Simulation summary

| Compound | Space group | measured | Theory | Volume [Å³/atom] |
|---|---|---|---|---|
| LuTa3O9 | Pmc21 | - | r2SCAN | 13 |
| D023-ZrGa3 | - | - | r2SCAN | 17 |
| Mn4Al3 | C2/m | - | r2SCAN | 14 |
| CuAl3P2Se2 | P-4m2 | - | r2SCAN | 21 |
| Fe5GeB2 | I4/mcm | - | r2SCAN | 10 |
| Li6Be2O5 | P-1 | - | r2SCAN | 9 |
| Sc4Rh3Sn | Amm2 | - | r2SCAN | 18 |
| Zr3As | Cmcm | - | r2SCAN | 21 |
| Ag2HgSnTe2S2 | C2 | - | r2SCAN+rVV10 | 28 |
| Be2V2O7 | C2/c | - | r2SCAN+rVV10 | 11 |
| Ni8OSe15 | Cm | - | r2SCAN | 18 |
| SrThO3 | R3c | - | r2SCAN | 17 |
| Ti2Mo2MnAlSi2 | I4/m | - | r2SCAN | 14 |
| GeSi2 | I41/amd | - | r2SCAN | 21 |
| KCa2La2BiFe2TiO12 | P-1 | - | r2SCAN | 14 |
| Na2ZnSiSe4 | I-42m | - | r2SCAN+rVV10 | 22 |
| VCr2C2H | P-3m1 | - | r2SCAN | 9 |
| W2Ni15GaSb2 | R-3m | - | r2SCAN | 12 |
| Ac5OsS4 | C2/m | - | r2SCAN | 29 |
| LaHgBi | P4/nmm | - | optB86b-vdW | 31 |
| PbF2 | Fm-3m | volume 17.38 Å³/atom (diffraction) | r2SCAN+rVV10 | 17 |
| MgRh2Bi | P4/nmm | - | PBEsol | 19 |
| Ni10Pd5In5N3 | P4/mmm | - | r2SCAN | 13 |
| Ba8O7(O2) | I4/mmm | - | r2SCAN | 21 |